First-principles data

compound	symmetry	system	experimental value	theory	remark	net magnetic moment μ [Bohr magnetons per atom]
FeAg₂	Pnma	-	-	LDA	-	0.90
W₂MnTe₄Se₂	P3m1	-	-	HSE	not the ground state	0.33
Co2NiCu5	C2/m	-	-	r²SCAN	-	0.51
FePd₃B₄	Pmm2	spins 120° spiral	-	GGA-PBEsol	-	0.00
AgLiMnAsTe₄	I-4	-	-	BEEF-vdW	-	0.50
NiCo₂HfO₆	R3	+0.8% biaxial strain in the (0001) plane	-	r²SCAN	-	0.20
TlNiGaF6	P312	-	-	DD-RSH-CAM	-	0.22
CoCu5Al4	P3m1	-	-	r²SCAN	-	0.19
Ru₂Ag₂Co	R3m	spins up-up-down	-	GGA-PBEsol	-	0.10
Fe₃Sn	P6₃/mmc	+1% biaxial strain in the (10-10) plane	unstrained Fe3Sn (P63/mmc): saturation moment per atom 1.7 μB (single crystal, 2 K, SQUID magnetometry)	HSE	doubtful: the cells may differ in a second way, such as a distortion that only some of them made, so their differences needn't come from the stated change	2.16
FeCo2Pt5	Cmmm	-	-	GGA-PBEsol	-	1.03
Sr₃V₂Se₇	I4/mmm	-	-	BEEF-vdW	-	0.18
K2UBr6	Fm-3m	-	-	HSE	-	0.22
CrTi₂HfN₄	R3m	at 2 GPa	-	r²SCAN	-	0.29
Pr₂O₂Se	P-3m1	on the lattice of Pr2O2S	-	WC	-	0.80
BaCaMnO4	I4mm	on the lattice of BaSrMnO4	-	PBEsol+U	-	0.00